When HfO2 (P21/c) is measured, the volume is 11.53 Å³/atom (diffraction). Calculations on hafnium oxide (No. 29) with SevenNet-l3i5 (machine-learned potential) yield a cell volume per atom of 11.3 Å3/atom.
Calculations on Pt2InAs(1 0 0) surface (No. 31) (3.7 Å film) with PBE yield a near-Fermi-level density of states (DOS, window half-width ≈ 0.2 eV) of 0.633 states/eV per atom.
With HSE06, we obtain for a nanosheet of SnSSe a computed band-gap energy of 1.72 eV.
With PBEsol, we obtain for Ga substituting for Al in CeAl2 (Fd-3m) (1 in 16) a total spin moment per cell of 5.828 Bohr magnetons and a maximum local spin moment of 0.598 Bohr magnetons.
Calculations on LaNi2Ge2(1 0 0) surface (No. 139) (6.2 Å film) with r²SCAN yield an E_vac − EF of 3.80 eV.
With rSCAN, we obtain for Si substituting for B in AlBAs2 (R3m) (1 in 7) (remark: doubtful: it includes the strain energy of another functional's geometry) a substitution energy E_sub of -0.02 eV.
Calculations on a sheet of Ga4TeS3 with CHGNet 0.3.0 (machine-learned potential) yield a ΔE_mix vs. isostructural 2D GaS and 2D GaTe of 16.26 meV per atom.
Calculations on Au substituting for Pd (site 2 of 2) in Rb2Pd3Se4 (Fddd) (1 in 12) with r²SCAN yield a cell parameter a of 6.393 angstrom, a length of lattice vector b of 11.25 angstrom, a lattice parameter c of 27.70 angstrom, a mean distance between the dopant and its 4 nearest neighbours of 2.597 angstrom and a change in cell volume per atom of 0.889 %.
With PBE+D3(BJ), we obtain for SnMoS4 (No. 187) (under -2% of biaxial strain in the (0001) plane) a cell parameter a of 3.300 angstrom and a lattice parameter c of 11.96 angstrom.
With BLYP, we obtain for orthorhombic zinc silicon nitride (No. 33) a cell volume per atom of 10.9 Å3/atom.
Calculations on a sheet of BiSb5Te9 (Cm) (1 layer) with LDA yield a CBM depth below vacuum of 4.58 eV.
Calculations on the (11-20) surface of PtTe (R-3m) (6.0 Å film) with LDA yield an E_vac − EF of 4.84 eV.
With PBE, we obtain for TiHfCN (P4/mmm) a near-Fermi-level density of states (DOS, window half-width ≈ 0.2 eV) of 0.302 states/eV per atom, a mean Fermi speed of 6.572 10⁵ m/s, a modulus of rigidity (Hill average) of 197.1 GPa, a Young's modulus (Voigt–Reuss–Hill average) of 471.0 GPa, an elastic modulus C11 of 492.9 GPa and an elastic modulus C12 of 134.7 GPa.
Calculations on hafnium silicate(0 1 0) surface (No. 65) (6.5 Å film) with PBEsol yield an E_surf of 1.10 J/m2.
With WC, we obtain for the (100) surface of BaMgSi (P4/nmm) (4.6 Å film) (remark: doubtful: it includes the strain energy of another functional's geometry) an E_surf of 0.61 J/m2.
Calculations on substitutional O on the F site in rubidium hexafluoronickelate(IV) (No. 225) (16.7% O) with PBE yield a total spin moment per cell of 1 Bohr magnetons and a maximum local spin moment of 0.873 Bohr magnetons.
Calculations on gallium(III) telluride(11-20) surface (No. 166) (6.1 Å film) with PBEsol yield an E_surf of 0.45 J/m2.
Calculations on PtNiSi2(0 1 0) surface (No. 26) (17.3 Å film) with r²SCAN+SOC yield a near-Fermi-level density of states (DOS, window half-width ≈ 0.2 eV) of 0.394 states/eV per atom.
Calculations on a nanosheet of molybdenum diselenide with r²SCAN+rVV10 yield an ionization potential (IP) of 5.58 eV.
Calculations on a nanosheet of TaSnSe4 (No. 10) (2 layers) with LDA yield a near-Fermi-level density of states (DOS, window half-width ≈ 0.2 eV) of 0.412 states/eV per atom.
Calculations on a nanosheet of AsPTe3 (No. 12) (3 layers) with r²SCAN+D3(BJ) yield a CBM depth below vacuum of 4.14 eV.
Calculations on the (001) surface of Zr3CN2 (Immm) (9.8 Å film) with PBE yield a computed band-gap energy of 0.00 eV.
Measurements on AuSe (C2/m) find a formation enthalpy of -3.9 kJ/mol (β, 298 K). Calculations on gold monoselenide (No. 12) with LDA yield a ΔHf of -0.04 eV per atom.
Calculations on a (110) film of HfCoSi (about 8 Å thick (on the ordered crystal's own axes), with Pt for the outermost Co) with HSE06 (remark: doubtful: this k-mesh is coarse for a metal) yield an E_vac − EF of 4.24 eV.
Calculations on substitutional C on the N site (site 5 of 6) in InAlN2 (No. 156) (16.7% C) with PBEsol (remark: doubtful) yield a total spin moment per cell of 0.210 Bohr magnetons and a maximum local spin moment of 0.120 Bohr magnetons.
Calculations on Hf2ZrSe6 (No. 12) with PBE+D3(BJ) yield a cell parameter a of 13.73 angstrom, a length of lattice vector b of 3.727 angstrom, a lattice parameter c of 8.843 angstrom, a calculated density of 7.013 g cm⁻³, an average distance from each atom to its closest neighbor of 2.669 angstrom and a cell angle beta (conventional cell) of 105.3 deg.
With PBE, we obtain for ReRu(10-10) surface (No. 164) (9.5 Å film) an average distance from each atom to its closest neighbor of 2.644 angstrom, a film thickness t from the outermost nuclear positions of 7.726 angstrom and a min. internuclear distance of 2.630 angstrom.
With PBEsol, we obtain for Sb substituting for Si (next to 4 Ni, 1 Pd, 1 Pt and 4 Si) in PtPd2NiSi4 (P4mm) (under -2.4% of biaxial strain in the (001) plane, 12.5% Sb) a cell parameter a of 3.232 angstrom, a lattice parameter c of 10.33 angstrom, a mean distance between the dopant and its 10 nearest neighbours of 2.642 angstrom and a change in cell volume per atom of 3.102 %.
With r²SCAN, we obtain for substitutional Ba on the K site in potassium zirconate (No. 62) (1 in 8) (remark: doubtful) a substitution energy E_sub of 0.41 eV.
Calculations on FeNi2 (I4/mmm) with PBE yield a B0 of 190 GPa.
Calculations on PdNiGeSi (No. 25) with PBE yield a cell parameter a of 3.333 angstrom, a length of lattice vector b of 3.371 angstrom, a lattice parameter c of 4.990 angstrom, a calculated density of 7.874 g cm⁻³, an average distance from each atom to its closest neighbor of 2.393 angstrom and a min. internuclear distance of 2.383 angstrom.
Calculations on substitutional Al on the Ge site in rhombohedral cesium germanium bromide (No. 160) (1 in 7) with PBEsol yield a computed largest gap near EF of 1.247 eV and a computed energy gap between occupied and unoccupied states of 0.000 eV.